Computed values

Task: estimate the HSEsol result for Co$_{2}$N (space group Pnnm, No. 58).
Answer: volume per atom 8.5 Å³ per atom
In experiments on it, the volume is 9.52 Å³/atom (diffraction).

Task: estimate the MS1 result for Ca2Au2PBi (space group P3m1) (at 4 GPa).
Answer: volume per atom 22.5 Å³ per atom